BiMnO3 in Pnma; r²SCAN (remark: the magnetic order is undecided); magnetization M: 0.8 Bohr magnetons per atom; vs expt.: BiMnO3 (monoclinic distorted perovskite, C2/c): saturation moment per atom 0.72 μB (ceramic, 5 K, magnetometry)
Li4Ca3O2(BO3)2 in C2/m; r²SCAN; magnetization M: 0.0 Bohr magnetons per atom
tetragonal Cu1 K1 Ni1 Se2 in I-4m2, #119; r²SCAN; magnetization M: 0.0 Bohr magnetons per atom
orthorhombic Cl1 Cr2 S2 in Pnma, #62; r²SCAN; magnetization M: 1.4 Bohr magnetons per atom